Simulation summary

Formula	Symmetry	System	lab value	Functional	Remark	Result
Ru4CoAl5	P4/mmm	-	-	LDA	-	electronic DOS in a window of about ±0.2 eV centered on the Fermi energy 0.704 states/eV per atom
Ag3Cu	No. 221	-	-	PBEsol	-	electronic DOS in a window of about ±0.2 eV centered on the Fermi energy 0.266 states/eV per atom; G_VRH 39.12 GPa; VRH-averaged elastic modulus E 106.5 GPa; elastic modulus C11 156.0 GPa; elastic modulus C12 114.4 GPa; elastic modulus C44 59.62 GPa
WTaNb	No. 74	-	-	r2SCAN	-	electronic DOS in a window of about ±0.2 eV centered on the Fermi energy 0.390 states/eV per atom
AlGaNbTi	No. 47	-	-	WC	-	electronic DOS in a window of about ±0.2 eV centered on the Fermi energy 0.574 states/eV per atom; average vF 4.694 10⁵ m/s
AgGa2BiSe2	I-4m2	-	-	r2SCAN	-	electronic DOS in a window of about ±0.2 eV centered on the Fermi energy 0.069 states/eV per atom
Ti6PtAu	Pm-3	-	-	HSE06	-	electronic DOS in a window of about ±0.2 eV centered on the Fermi energy 0.720 states/eV per atom
L21 FeCo2Si	-	-	ordered moment = 2.6 μB (L2_1 full Heusler, for Fe, 300 K, XMCD at L2)	AM05	-	electronic DOS in a window of about ±0.2 eV centered on the Fermi energy 1.299 states/eV per atom; average vF 1.999 10⁵ m/s; degree of spin polarisation around EF -71.06 %; maximum local spin moment 2.662 Bohr magnetons
VTiZrS6	No. 156	-	-	HSE06+D3(BJ)	-	electronic DOS in a window of about ±0.2 eV centered on the Fermi energy 0.026 states/eV per atom; degree of spin polarisation around EF 48.25 %; maximum local spin moment 1.156 Bohr magnetons
TaYN2	No. 194	-	-	LDA	-	electronic DOS in a window of about ±0.2 eV centered on the Fermi energy 0.041 states/eV per atom
Cu2Sr	No. 141	-	-	r2SCAN	-	electronic DOS in a window of about ±0.2 eV centered on the Fermi energy 0.407 states/eV per atom; orientationally averaged unscreened plasma frequency 4.397 eV; Drude plasma frequency for light polarized in the basal plane 3.847 eV; intraband plasma energy for polarisation parallel to the c axis 5.328 eV; direction-averaged ρλ 17.19 10⁻¹⁶ Ω m²; bulk resistivity × MFP, basal plane 23.61 10⁻¹⁶ Ω m²
LiZrSe2	P-3m1	+1.5% uniaxial strain along [0001]	-	HSEsol	-	electronic DOS in a window of about ±0.2 eV centered on the Fermi energy 0.343 states/eV per atom; average vF 6.078 10⁵ m/s; strain energy per atom 1.253 meV atom⁻¹; uniaxial stress (+ tensile, − compressive) 1.294 GPa
V6Nb	R-3	-	-	HSEsol	doubtful: it relaxed to a cell whose proportions differ from the given one's by over 8%	electronic DOS in a window of about ±0.2 eV centered on the Fermi energy 0.944 states/eV per atom
WMo2Pt	P42/mmc	-	-	r2SCAN+D3(BJ)-ATM+SOC	-	electronic DOS in a window of about ±0.2 eV centered on the Fermi energy 0.901 states/eV per atom
CdPd5P	No. 123	at the lattice parameters of Pd5GaP	-	HSE06	-	electronic DOS in a window of about ±0.2 eV centered on the Fermi energy 0.267 states/eV per atom
Ir2Mo	No. 63	-	-	WC	-	electronic DOS in a window of about ±0.2 eV centered on the Fermi energy 0.637 states/eV per atom
TiWCu	P4/nmm	-	-	r2SCAN	-	electronic DOS in a window of about ±0.2 eV centered on the Fermi energy 0.492 states/eV per atom; orientationally averaged unscreened plasma frequency 4.394 eV; Drude plasma frequency for light polarized in the basal plane 4.827 eV; intraband plasma energy for polarisation parallel to the c axis 3.366 eV; direction-averaged ρλ 11.95 10⁻¹⁶ Ω m²; bulk resistivity × MFP, basal plane 10.12 10⁻¹⁶ Ω m²